Calculated properties

## BaWO4 [P4/nbm, #125]
PBE0 results
calculated minimum vertical gap between the valence and conduction bands: 6.41 eV
ρ_calc: 6.29 g/cm^3
decomposition energy (negative if stable): 45 meV per atom
experiment: BaWO4 (tetragonal, I41/a): density = 6.35 g/cm³

## AgMg2F7 [P-1, #2]
HSE06 results
calculated minimum vertical gap between the valence and conduction bands: 3.58 eV

## MoP2O8 [C2, #5]
r2SCANh results
calculated minimum vertical gap between the valence and conduction bands: 4.46 eV
ρ_calc: 3.44 g/cm^3

## Ca4MnO5 [R-3m, #166]
HSE06 results
calculated minimum vertical gap between the valence and conduction bands: 4.31 eV
ρ_calc: 3.73 g/cm^3

## BaCuGa3N4 [Cm, #8]
HSE06 results
calculated minimum vertical gap between the valence and conduction bands: 1.31 eV

## AgAl(SeO4)2 [C2/m, #12]
r2SCAN results
calculated minimum vertical gap between the valence and conduction bands: 2.55 eV

## RbKSrWO5 [P4/nmm]
r2SCAN results
calculated minimum vertical gap between the valence and conduction bands: 3.26 eV

## TlBa2TaO6 [Fm-3m, #225]
r2SCAN+rVV10 results
calculated minimum vertical gap between the valence and conduction bands: 3.23 eV

## Tl2Mn3Se4 [C222, #21]
HSE06 results
calculated minimum vertical gap between the valence and conduction bands: 2.36 eV

## Lu2Mn2Se5 [C2/m]
HSE06 results
calculated minimum vertical gap between the valence and conduction bands: 2.17 eV

## BaCu2Se2 [I4/mmm]
r2SCANh results
calculated minimum vertical gap between the valence and conduction bands: 1.23 eV
ρ_calc: 6.51 g/cm^3
decomposition energy (negative if stable): 26 meV per atom
experiment: BaCu2Se2 (Pnma): band gap = 1.63 eV (diffuse reflectance)

## LiNpO4 [Cmmm]
r2SCAN results
calculated minimum vertical gap between the valence and conduction bands: 1.20 eV

## Fr4Sn2S5 [P-1, #2]
HSE06 results
calculated minimum vertical gap between the valence and conduction bands: 3.03 eV

## CuReO4 [I-4]
r2SCAN results
calculated minimum vertical gap between the valence and conduction bands: 1.64 eV

## KCr(CO3)2 [R-3, #148]
r2SCAN+U results
calculated minimum vertical gap between the valence and conduction bands: 3.32 eV

## BrCl [Cmcm, #63]
HSEsol results
calculated minimum vertical gap between the valence and conduction bands: 3.30 eV
ρ_calc: 3.03 g/cm^3
decomposition energy (negative if stable): 10 meV per atom

## Ba2FeSbO6 [P-3m1, #164]
r2SCAN results
calculated minimum vertical gap between the valence and conduction bands: 1.53 eV

## NaB2H7 [P21212, #18]
r2SCAN results
calculated minimum vertical gap between the valence and conduction bands: 7.00 eV

## K2TlVSe4 [I-42m, #121]
HSE06 results
calculated minimum vertical gap between the valence and conduction bands: 2.15 eV

## RbNiO2 [Pna21]
r2SCAN+U results
calculated minimum vertical gap between the valence and conduction bands: 1.77 eV

## CuBe2GaTe4 [I-42m, #121]
HSE06 results
calculated minimum vertical gap between the valence and conduction bands: 2.34 eV

## MnO2 [Pbcn, #60]
HSE06 results
calculated minimum vertical gap between the valence and conduction bands: 2.50 eV
experiment: MnO2 (P42/mnm): band gap = 0.26 eV (powder)

## CsRbVO3 [Amm2]
r2SCAN+U results
calculated minimum vertical gap between the valence and conduction bands: 1.95 eV

## La4O4(O2)F2 [Cmm2]
HSE06 results
calculated minimum vertical gap between the valence and conduction bands: 4.33 eV

## Ba2PdTeO6 [Fm-3m]
HSE06 results
calculated minimum vertical gap between the valence and conduction bands: 1.74 eV
ρ_calc: 7.10 g/cm^3

## K2MgZrS4 [P2/m, #10]
HSE06 results
calculated minimum vertical gap between the valence and conduction bands: 2.09 eV

## RbBaAlF6 [P63mc, #186]
HSE06 results
calculated minimum vertical gap between the valence and conduction bands: 9.90 eV

## Sb2SeBr [R-3m]
HSE06 results
calculated minimum vertical gap between the valence and conduction bands: 0.21 eV

## KAsSe2 [Cc, #9]
HSE06 results
calculated minimum vertical gap between the valence and conduction bands: 2.39 eV

## KMnCrF6 [F-43m, #216]
PBE results
calculated minimum vertical gap between the valence and conduction bands: 1.89 eV

## CsHgI2Br [Pbam, #55]
HSE06 results
calculated minimum vertical gap between the valence and conduction bands: 1.71 eV

## NiPS [P21, #4]
HSE06 results
calculated minimum vertical gap between the valence and conduction bands: 1.73 eV